Calculated properties

Within DFT-PBE, a sheet of V2O5 (+1.5% biaxial strain in its plane) is found to have a strain energy of 3.040 meV atom⁻¹ and an average in-plane stress σ2D (+ tensile, − compressive) of 2.074 N/m.
MnPtNi6 (P4/mmm, no. 123) was studied in SCAN (remark: doubtful: it includes the strain energy of another functional's geometry), where its ΔEf equals -0.1 eV per atom.
Within DFT-HSE06, an atomically thin sheet of Sn3GeSSe7 (remark: doubtful) is found to have an IP of 6.4 eV.
Within DFT-PBE, BeCd2HgSe4 (Pm, no. 6) is found to have a V/N of 26 Å³/atom.
Within DFT-PBE, Ge6Sn2Se7Te (Pm, no. 6) (+3% (001) biaxial strain) (remark: doubtful: the gap is so narrow that the bands may be crossed or inverted) is found to have a calculated band-gap energy of 0.1 eV.
ScPb2TaO6 (Amm2, no. 38) (+2% (001) biaxial strain) was studied in DFT-PBE, where its strain energy equals 8.318 meV atom⁻¹ and its average in-plane stress (tensile positive) equals 4.540 GPa.
Within DFT (LDA), Ag3Sn4 (I4/mmm, no. 139) is found to have an electronic DOS in a window of about ±0.2 eV centered on the Fermi energy of 0.395 states/eV per atom.
La2Ag4ZnGa (R-3m, no. 166) was studied in PET-MAD-S 1.6 (machine-learned potential), where its V/N equals 22 Å³/atom.
Within PET-OMAD-S (machine-learned potential), ScNi6AsP3 (P-6m2, no. 187) (+1.2% uniaxial deformation along [0001]) is found to have a V/N of 12 Å³/atom.
Ti4WC2N3 (R3m, no. 160) was studied in DFT-r2SCAN, where its V/N equals 10 Å³/atom.
Within DFT-PBEsol, GaFe3O6 (R3) is found to have a largest local magnetic moment (spin contribution) of 3.498 μB.
Within CHGNet 0.3.0 (machine-learned potential), Cs2RbInF6 (Fm-3m, no. 225) is found to have a V/N of 22 Å³/atom.
Within HSE06@PBE, Ga8P7Sb (Cm, no. 8) is found to have a calculated minimum vertical band gap of 0.947 eV.
Within PET-OMAD-S (machine-learned potential), CuAl (P-6m2) (-1.5% uniaxial strain along [0001]) is found to have a lowest optical-branch frequency at the BZ center (negative for an imaginary mode) of 173.2 cm^-1.
Within DFT-PBE, PbGeSiO6 (P2, no. 3) (remark: doubtful) is found to have a reciprocal of the direction-averaged inverse hole effective mass of 2.999 m0.
Within DFT-PBEsol, TaNbCo4 (P-6m2, no. 187) (-1% (0001) biaxial strain) is found to have a strain component in the direction normal to (0001) of 0.784 %.
Within DFT-PBE, Mg4As2O9 (P-3c1, no. 165) is found to have a conduction-band effective mass of 0.37 m0.
Within PET-OMAD-S (machine-learned potential), AlZrCN (P4/mmm, no. 123) (-0.75% (001) biaxial strain) is found to have a lowest optical-branch frequency at the BZ center (negative for an imaginary mode) of 77.60 cm^-1.
Within PET-OMAD-S (machine-learned potential), Ca2Mg4SbBi3 (P3m1) is found to have a ΔEf of -0.6 eV per atom.
Within PW91, NaCl-type YSe (pressure: 1 GPa) is found to have a V/N of 24 Å³/atom. When YSe (Fm-3m) at ambient pressure is measured, the volume is 23.19 Å³/atom (diffraction).
ZnTe (P6_3mc, no. 186) was studied in PBE+D3, where its lowest optical-branch frequency at the BZ center (negative for an imaginary mode) equals -45.71 cm^-1.
PtPdNi2Ge4 (Pm) (-2.4% biaxial strain in the (001) plane) was studied in DFT-PBE, where its electronic DOS in a window of about ±0.2 eV centered on the Fermi energy equals 0.298 states/eV per atom.
Ta3VSe8 (P3m1, no. 156) was studied in DFT-PBE, where its magnetic moment equals 0.1 μB/atom.
Pd3Ni4 (R3m) (spins ferromagnetic) was studied in DFT-PBEsol, where its ΔEf equals 0.1 eV per atom.
LuTaO4 (P-4m2) was studied in revPBE (remark: doubtful), where its conduction-band effective mass equals 0.67 m0.
Li2HgGeO4 (C222_1, no. 20) (-1.5% uniaxial deformation along [010]) was studied in SevenNet-0+D3(BJ) (machine-learned potential), where its V/N equals 13 Å³/atom.
Within PET-MAD-S 1.6 (machine-learned potential), NbMoCSi (R3m, no. 160) (-1.2% (11-20) biaxial strain) is found to have a V/N of 13 Å³/atom.
LaGa2 (P6/mmm, no. 191) was studied in DFT-r2SCAN, where its V/N equals 24 Å³/atom. Experimentally, it has a volume of 23.71 Å³/atom (diffraction).
ZrCr3N4 (Cmmm, no. 65) was studied in PET-OMat-S (machine-learned potential) (remark: not the ground state), where its V/N equals 10 Å³/atom.
HfZr3O8 (P-42m) (-3% biaxial strain in the (110) plane) was studied in DFT-PBEsol, where its strain energy equals 15.88 meV atom⁻¹ and its average in-plane stress (tensile positive) equals -7.310 GPa.
Ga2Al2NSb3 (Pm, no. 6) was studied in DFT-r2SCAN, where its electronic DOS in a window of about ±0.2 eV centered on the Fermi energy equals 0.182 states/eV per atom.
Within DFT-PBEsol, FeCoB2 (P21/m) (+2.4% biaxial strain in the (010) plane) is found to have a magnetic moment of 0.0 μB/atom.